- Cd₄HgS₃Te₂ [R3m, #160], shear strain of +6.75% between the [11-20] and [1-100] directions: PET-OMat-S (machine-learned potential) (remark: without LO-TO splitting) top zone-centre optical mode 270 cm⁻¹
- BaAg₂SnS₄ [I222, #23], -3.6% uniaxial deformation along [010]: r²SCAN (remark: without LO-TO splitting) top zone-centre optical mode 353 cm⁻¹
- Ge₇Si₃ [R3m, #160]: r²SCAN (remark: without LO-TO splitting) top zone-centre optical mode 473 cm⁻¹
- La₄S₂TeSeH₄ [C2/m, #12], +1.5% (010) biaxial strain: PBEsol (remark: without LO-TO splitting) top zone-centre optical mode 1051 cm⁻¹
- Ca2Pd3Au [R-3m]: PET-OMat-S (machine-learned potential) (remark: without LO-TO splitting) top zone-centre optical mode 225 cm⁻¹
- Ba₂MnZn₂As₂O₂ [I4/mmm, #139], -0.5% (001) biaxial strain: r²SCAN (remark: without LO-TO splitting) top zone-centre optical mode 405 cm⁻¹
- Cu₄Zr₂Se₃S₃ [Cm, #8], -1.5% (001) biaxial strain: PET-MAD-S 1.6 (machine-learned potential) (remark: without LO-TO splitting) top zone-centre optical mode 361 cm⁻¹
- Mg₃CdO₄ [Imm2, #44]: PET-MAD-S 1.6+D3(BJ) (machine-learned potential) (remark: without LO-TO splitting) top zone-centre optical mode 618 cm⁻¹
- ScGaO₃ [Pcca, #54]: PBEsol (remark: without LO-TO splitting) top zone-centre optical mode 779 cm⁻¹
- aluminum monoxycarbide (Al₂CO) [R-3m, #166], pressurized to 12 GPa: PBEsol (remark: without LO-TO splitting) top zone-centre optical mode 819 cm⁻¹
- Rb₃AuI₂ [I4/mmm, #139]: PBEsol (remark: without LO-TO splitting) top zone-centre optical mode 84 cm⁻¹
- CaO2 [Cmcm], -3% biaxial strain in the (001) plane: PBEsol (remark: without LO-TO splitting) top zone-centre optical mode 925 cm⁻¹
- LuAsTe [P4/nmm, #129]: MACE-MPA-0 (machine-learned potential) (remark: without LO-TO splitting) top zone-centre optical mode 143 cm⁻¹
- Ti₂Hf₂CN₃ [Imm2, #44]: PET-OMat-S (machine-learned potential) (remark: without LO-TO splitting) top zone-centre optical mode 652 cm⁻¹
- In₂Al₂SbAs₃ [Cm, #8]: r²SCAN (remark: without LO-TO splitting) top zone-centre optical mode 347 cm⁻¹
- TlRbHgTe [F-43m, #216]: PBEsol (remark: without LO-TO splitting) top zone-centre optical mode 96 cm⁻¹
- chalcopyrite-type zinc silicon phosphide, -3% uniaxial deformation along [110]: r2SCAN+D3(BJ)-ATM (remark: without LO-TO splitting) top zone-centre optical mode 505 cm⁻¹; vs measured: unstrained ZnSiP2 (I-42d): highest zone-centre phonon = 494 cm⁻¹ (optical phonon spectroscopy)
- YLu₃Sb₂Te₂ [Cm, #8]: PBEsol (remark: without LO-TO splitting) top zone-centre optical mode 175 cm⁻¹
- NbWRu₆Si₄ [I4/mmm, #139], pressurized to 4 GPa: PBEsol (remark: without LO-TO splitting) top zone-centre optical mode 428 cm⁻¹
- RbNaSe [P4/nmm]: MACE-MPA-0 (machine-learned potential) (remark: without LO-TO splitting) top zone-centre optical mode 191 cm⁻¹
- NaAg₃ZrSe₄ [P-43m, #215]: PET-OMAD-S (machine-learned potential) (remark: without LO-TO splitting) top zone-centre optical mode 272 cm⁻¹
- Al4SeS3 [Cm], on the lattice of Ga4SeS3: MACE-MPA-0+D3(BJ) (machine-learned potential) (remark: without LO-TO splitting) top zone-centre optical mode 415 cm⁻¹
- InPOTeSe2 [P1]: HSE06 (remark: without LO-TO splitting) top zone-centre optical mode 1018 cm⁻¹
- Ga₂AlAsSb₂ [P3m1, #156], +1.5% uniaxial deformation along [0001]: r²SCAN (remark: without LO-TO splitting) top zone-centre optical mode 325 cm⁻¹